Computed values

At the DFT (PBEsol) level, a sheet of Hf3SnSe2S6 (+3% biaxial strain in its plane) shows an energy relative to the unstrained cell of 17.86 meV/atom and a mean in-plane stress, positive in tension of 2.324 N/m.
At the DFT-LDA level, ordered MoS0.5Se1.5 in Imm2 ((010) biaxial strain, ε = -1%) shows a volume of 18.7 Å³ per atom.
At the MACE-MPA-0 (machine-learned potential) level, sodium hydride (NaH) in Fm-3m shows a shear modulus (Hill average) of 16.47 GPa, a Young's modulus (Hill average) of 39.92 GPa, an elastic constant C11 of 41.21 GPa, an elastic constant C12 of 14.04 GPa and an elastic constant C44 of 18.73 GPa.
At the DFT-LDA level, Li2TiWF12 in R-3m (remark: doubtful) shows a hole mass (harmonic mean over directions) of 5.657 m_e.
According to DFT (PBE), ordered BaZr0.5Ti0.5O3 in Fm-3m has an electron effective mass of 0.64 electron masses.
At the DFT (r2SCAN) level, Al2InGa3As6 in P31m ((0001) biaxial strain, ε = +1.6%) shows an electron effective mass of 0.07 electron masses.
According to DFT-LDA, rock salt silver(I) chloride in Fm-3m has a computed smallest direct gap of 2.978 eV. Experimentally, AgCl (Fm-3m) has a smallest direct gap of 5.15 eV (single crystal, direct transition at zone centre).
According to GFN1-xTB (tight binding), ZrWS4 in P-6m2 ((0001) biaxial strain, ε = -1%) (remark: doubtful: it relaxed to a cell whose proportions differ from the given one's by over 8%) has a computed band gap of 0.00 eV.
At the DFT (PBEsol) level, ZnS in P3m1 (-2% biaxial strain in the (0001) plane) shows a lattice constant a of 3.712 Å, a lattice constant c of 43.93 Å, a density of 4.322 g/cm³, a mean distance to the nearest neighbour of 2.297 Å, a shortest distance from Zn to its first shell of neighbours of 2.296 Å and a longest distance from Zn to its first shell of neighbours of 2.315 Å. In experiments on unstrained ZnS (α, P63mc), the density is 3.98 g/cm³ (300 K).
According to DFT (PBE), Ca5Ni17Ge8 in Amm2 has a magnetic moment of 0.00 μB per atom.
According to PBE0@PBE, GeZrSi2O8 in I-4m2 has a computed smallest direct gap of 3.571 eV.
At the MACE-MPA-0 (machine-learned potential) level, Al2NP in P3m1 (remark: without LO-TO splitting) shows a highest zone-center phonon of 642 cm⁻¹.
According to DFT-LDA, theta-aluminum oxide ((001) biaxial strain, ε = +0.8%) has a computed smallest direct gap of 4.715 eV. Experimentally, unstrained Al2O3 (R-3c) has a band gap of 8.8 eV.
At the DFT (PBE) level, hexagonal tungsten(VI) oxide in P6/mmm shows a computed smallest direct gap of 1.363 eV. In experiments on WO3 (P21/c), the smallest direct gap is 3.5 eV (direct optical gap, photoelectrochemical).
According to HSE06@PBE, SnSi2 in I-4m2 ((001)-plane biaxial strain: -2.25%, cell clamped out of plane) has a computed smallest direct gap of 0.773 eV.
At the WC level, half-Heusler IrMnSb ((111) biaxial strain, ε = +0.75%) shows a magnetic moment of 1.02 μB per atom. Experimentally, unstrained IrMnSb (C1_b half-Heusler, F-43m) has a saturation moment per atom of 1.27 μB.